{"compound": "Ru2TiSb", "space_group": "I4/mmm", "system": "(100) surface", "method": "r2SCAN+rVV10", "work function Φ [eV]": 4.26}
{"compound": "PPtZr (10-12)", "space_group": "P63/mmc", "method": "r2SCAN", "work function Φ [eV]": 4.11}
{"compound": "NiAs-type BiRh (10-11)", "space_group": "P63/mmc", "method": "r2SCAN", "work function Φ [eV]": 4.18}
{"compound": "YMoC2", "space_group": "Pnma", "system": "(101) surface", "method": "r2SCAN", "work function Φ [eV]": 2.64}
{"compound": "Ti", "space_group": "P6/mmm", "system": "(11-20) surface", "method": "r2SCAN", "work function Φ [eV]": 4.47, "experiment": "Ti (P63/mmc): work function = 4.33 eV"}
{"compound": "NiOsTi2 (111)", "space_group": "Fm-3m", "method": "r2SCAN", "work function Φ [eV]": 3.63}
{"compound": "Al2Pd2Si (01-11)", "space_group": "P-3m1", "method": "r2SCAN", "work function Φ [eV]": 4.24}
{"compound": "BNbNi (150)", "space_group": "Cmcm", "system": "no spin", "method": "r2SCAN", "work function Φ [eV]": 4.49}